Crystal	Symmetry	expt.	Functional	Remark	B/G	v$_{l}$ [km/s]	Transverse sound velocity [km/s]	Mean sound velocity v$_{m}$ [km/s]	Debye temperature T$_{D}$ [K]	Minimum phonon thermal conductivity [W/m-K]
CuCr3O8	C2/m	-	r²SCAN+U	-	2.09	5.25	2.84	3.17	415	1.2
Fe$_{3}$Ga$_{4}$	C2/m	Debye temperature = 230 K (base-centred monoclinic, calorimetric, specific heat)	r²SCAN	metallic, and in good metals electrons carry most of the heat	1.87	5.25	2.94	3.27	407	1.1